We ran r²SCAN on B$_6$NP$_5$ in Pmm2 (-3% equibiaxial strain in (001)) and found that its electron band mass is 0.37 m_e.

We ran GGA-PBEsol on Sr$_2$MnNbO$_6$ in Fm$\bar{3}$m (initially I4/mmm) (remark: doubtful) and found that its R(589 nm) is 15.11 %, its 589 nm refractive index is 2.232, its imaginary part of the refractive index at 589 nm is 0.267, its 193 nm refractive index is 1.544 and its imaginary part of the refractive index at 193 nm is 1.150.

We ran GGA-PBEsol on α-NbPt$_3$ and found that its volume is 15 Å³/atom. In experiments on NbPt3 (P21/m), the volume is 15.35 Å³/atom (diffraction).

When VCu$_8$ in I4/mmm is calculated with PET-OMat-S (machine-learned potential), the volume is 12 Å³/atom.